Simulation summary

[PBE+U] ordered Na0.5Li1.5MnF6 (space group No. 147): largest spin moment on one atom = 2.970 μB
[PBE+U] Ba2GdTl10In (space group No. 71): largest spin moment on one atom = 7.020 μB
[WC] Cd4MnS5 (space group No. 160): largest spin moment on one atom = 4.598 μB
[DFT-r2SCAN] FeLa2BiO6 (space group No. 148), uniaxially strained by -0.8% along [1-100]: largest spin moment on one atom = 4.089 μB, energy relative to the unstrained cell = 0.470 meV/atom, uniaxial stress, positive in tension = -1.169 GPa
[DFT-PBEsol] Ba2CuTeO6 (space group No. 139), (110)-plane biaxial strain: +1%: largest spin moment on one atom = 0.576 μB, energy relative to the unstrained cell = 0.844 meV/atom, mean in-plane stress, positive in tension = 1.260 GPa
[DFT-PBE] FeCu5Ga3Sn (space group No. 63): largest spin moment on one atom = 2.800 μB
[DFT-r2SCAN] cesium manganese fluoride (CsMnF3) (space group No. 221), cell parameters taken from CsTiF3: largest spin moment on one atom = 4.635 μB; vs experiment: unstrained CsMnF3 (Pm-3m): ordered moment = 4.77 μB (for Mn, 10 K, neutron powder diffraction)
[DFT-r2SCAN] Mn5NiO8 (space group P1): largest spin moment on one atom = 4.410 μB
[PBE+U] RbKFeF5 (space group No. 12): largest spin moment on one atom = 4.400 μB
[AM05+U] SrMnF4 (space group No. 140): largest spin moment on one atom = 4.680 μB
[DFT-PBEsol] MnBiS2Cl (space group C2/m), +2% biaxial strain in the (001) plane: largest spin moment on one atom = 4.259 μB, energy relative to the unstrained cell = 4.289 meV/atom, mean in-plane stress, positive in tension = 1.717 GPa
[r2SCAN+rVV10] H2NiO2 (space group No. 164), (0001)-plane biaxial strain: +0.75%: largest spin moment on one atom = 1.688 μB, energy relative to the unstrained cell = 0.533 meV/atom, mean in-plane stress, positive in tension = 1.886 GPa; vs experiment: unstrained H2NiO2 (beta, brucite type, P-3m1): ordered moment = 2 μB (powder, for Ni, neutron diffraction)
[DFT-r2SCAN] NaNiNbO4 (space group No. 95): largest spin moment on one atom = 1.710 μB
[HSE03] VSeS (space group No. 187), cell parameters taken from WSeS: largest spin moment on one atom = 1.109 μB
[TPSS] HfNbTi2O8 (space group Cmmm): largest spin moment on one atom = 0.315 μB
[PBE+U] Ba2CoP2O8 (space group No. 12): largest spin moment on one atom = 2.720 μB
[HSE03] CoCl2, sheet, -1.5% uniaxial strain along a shortest lattice vector: largest spin moment on one atom = 2.650 μB
[DFT-r2SCAN] YAgV3O8 (space group P3m1): largest spin moment on one atom = 1.050 μB
[DFT-r2SCAN] Na2MnFeF7 (space group No. 74): largest spin moment on one atom = 4.520 μB
[PBE+U] Eu3Pd20Si6 (space group No. 225): largest spin moment on one atom = 6.700 μB
[DFT-r2SCAN] Na2FeO4 (space group Cmcm), -2.4% biaxial strain in the (001) plane: largest spin moment on one atom = 1.298 μB
[HSEsol] MgCoTi2O6 (space group No. 146): largest spin moment on one atom = 2.701 μB
[revPBE] chromium(II,III) fluoride (Cr2F5) (space group No. 15), -2.25% [010] uniaxial strain, lateral dimensions fixed: largest spin moment on one atom = 3.718 μB, energy relative to the unstrained cell = 3.220 meV/atom, uniaxial stress, positive in tension = -3.336 GPa; vs experiment: unstrained Cr2F5 (C2/c): ordered moment = 2.66 μB (for Cr, 2 K, neutron powder diffraction)
[WC] HfTi2VO8 (space group No. 3), under biaxial strain of +1.6% in the (010) plane, other dimensions fixed: largest spin moment on one atom = 0.931 μB